Calculated properties

| Compound | Space group | System | Method | Atomic volume [Å^3/atom] | expt. |
|---|---|---|---|---|---|
| RuIr | P6̄m2 | - | GGA-PBE | 14.1 | - |
| hexagonal vanadium diboride | - | -1% (0001) biaxial strain | BLYP | 8.1 | unstrained VB2 (P6/mmm): volume = 7.93 Å³/atom (295 K, diffraction) |
| ordered Ta₀.₅Nb₀.₅Co₃ | P4/mmm | - | GGA-PBE | 12.0 | - |
| SnGeSi | Imm2 | - | GGA-PBEsol | 25.2 | - |
| NbRuCo | Imma | - | PET-OMat-S (machine-learned potential) | 14.2 | - |
| TiWRu₂ | P4/mmm | - | GGA-PBE | 14.8 | - |
| SnGe₂Si₃N₈ | Pm | ε_[100] = -2%, uniaxial | GGA-PBEsol | 11.9 | - |
| CaTiO₂Se | Amm2 | P = 10 GPa | WC | 14.4 | - |
| PdMnSbBi | P3m1 | - | GGA-PBEsol | 21.0 | - |
| CsAgF₃ | I4/mcm | +1.6% (001) biaxial strain | r²SCAN | 17.8 | unstrained CsAgF3 (I4/mcm): volume = 17.94 Å³/atom (diffraction) |
| rutile tungsten dioxide | - | - | GGA-PBE | 11.3 | WO2 (P21/c): volume = 11.09 Å³/atom (diffraction) |
| NbNiSi | F-43m | - | SevenNet-0 (machine-learned potential) | 15.1 | - |